First-principles data

crystal; space group; system; experiment; theory; remark; result
CdZn4Se4Te; R3m; at 2 GPa; -; Stillinger-Weber (force field); -; min. optical phonon freq. at Γ (imag. as negative) 38.00 cm^-1
Ba2SSe; R-3m; -0.8% uniaxial strain along [0001]; -; N12-SX; -; calculated direct band gap 3.233 eV
TiMo2TaSi4; Pmm2; -1.5% uniaxial strain along [010]; -; PET-OMAD-S (machine-learned potential); without LO-TO splitting; highest optical phonon frequency at Γ 441 cm^-1
InAl3As4; Pm; -; -; GLLB-SC; -; calculated direct band gap 2.217 eV
SrZnO₂; P4/mmm, tetragonal; -; SrZnO2 (Pnma): volume 13.90 Å³/atom (diffraction); r2SCAN; -; cell volume per atom 14 Å³/atom
CsRb₂CeCl₆; R3, rhombohedral; -; -; PBE0; -; max. atomic spin moment ms 0.981 μB
LaNi₂Ge; R3̄m, rhombohedral; -; -; PET-OMat-S (machine-learned potential); -; "Hill-averaged shear modulus GH 30.91 GPa; isotropic Young's modulus in the Voigt–Reuss–Hill (VRH) scheme 83.36 GPa; stiffness matrix element C11 169.2 GPa; stiffness matrix element C12 75.62 GPa; stiffness matrix element C13 55.21 GPa; stiffness matrix element C33 128.3 GPa"
LiHfPtTl; F-43m; -; -; HSE06; without LO-TO splitting; highest optical phonon frequency at Γ 352 cm^-1